When a 2D form of MoS4Ta is calculated with r²SCAN, the work function is 6.10 eV.

We ran MACE-MPA-0 (machine-learned potential) on AlBiO6Sc2 (R3, no. 146) and found that its shear modulus (Hill average) is 60.90 GPa, its Young's modulus (Hill average) is 161.5 GPa, its elastic constant C11 is 259.6 GPa, its elastic constant C12 is 131.8 GPa, its elastic constant C13 is 101.6 GPa and its elastic constant C33 is 217.4 GPa.

We ran SevenNet-l3i5 (machine-learned potential) on Na2TaNbO6 (R3) (-2% biaxial strain in the (0001) plane) and found that its volume is 13.0 Å³ per atom.

We ran PBEsol0 on ordered W0.5Mo0.5Se2 (P-6m2, no. 187) (-0.8% biaxial strain in the (0001) plane) and found that its theoretical smallest direct gap is 2.616 eV. Measurements on unstrained W0.5Mo0.5Se2 (alloy, P63/mmc) find a smallest direct gap of 1.6 eV (80 K, reflectance).

We ran LDA on a 2D form of BiBr4Li (-0.5% biaxial strain in its plane) (remark: doubtful) and found that its hole mass (harmonic mean over directions) is 0.956 m_e.

When ordered Cd0.25Zn0.75O (Amm2, no. 38) is calculated with WC, the lowest optical phonon at the zone centre (negative if imaginary) is 49.08 cm⁻¹.

We ran PET-OMat-S (machine-learned potential) on Hg2S2SeZn (Imm2, no. 44) and found that its formation energy is -0.34 eV per atom.

When OPb2Te (R-3m, no. 166) is calculated with SevenNet-0 (machine-learned potential), the lowest optical phonon at the zone centre (negative if imaginary) is -79.37 cm⁻¹.